In the lab, unstrained TiAl2 (Cmmm) shows a volume of 16.09 Å³/atom (diffraction).
Task: estimate the EAM (force field) result for TiAl2 (No. 141) (biaxial ε_∥ = -1.6%, (100) plane).
Answer: average volume per atom 16.4 Å3/atom

Task: estimate the MACE-MPA-0 (machine-learned potential) result for Co6PtPd (No. 123) ([110] axis strained uniaxially by +1.2%).
Answer: average volume per atom 12.3 Å3/atom

Q: What does MS2 give for AlAuB4 (No. 191) (pressurized to 12 GPa)?
A: The average volume per atom is 8.9 Å3/atom.

Q: What does rMS-RPBEl give for Ca2Ir3Pb (No. 166)?
A: The average volume per atom is 19.9 Å3/atom.

Task: estimate the HSE06 hybrid DFT result for Ti2AlC MAX phase ([1-100] axis strained uniaxially by -3%).
Answer: average volume per atom 13.4 Å3/atom

Q: What does HSE06 hybrid DFT give for LaYO3 (R-3) (at 9 GPa)?
A: The average volume per atom is 14.9 Å3/atom.

Q: What does HSE06 hybrid DFT give for Al4AsSb3 (I-42m)?
A: The average volume per atom is 27.6 Å3/atom.

Task: estimate the PET-OMat-S (machine-learned potential) result for RbIr3O6 (No. 12).
Answer: average volume per atom 17.1 Å3/atom

Q: What does GGA-PBEsol give for Au2Ag6Bi (No. 71) (pressurized to 3 GPa)?
A: The average volume per atom is 17.6 Å3/atom.

Q: What does r2SCAN meta-GGA give for MgCdY6In4 (No. 123)?
A: The average volume per atom is 26.5 Å3/atom.

Q: What does EAM (force field) give for CoAg (No. 166) (pressurized to 2 GPa)?
A: The average volume per atom is 14.1 Å3/atom.

Task: estimate the vdW-DF3-opt2 result for SrCa3O12 (No. 5).
Answer: average volume per atom 12.6 Å3/atom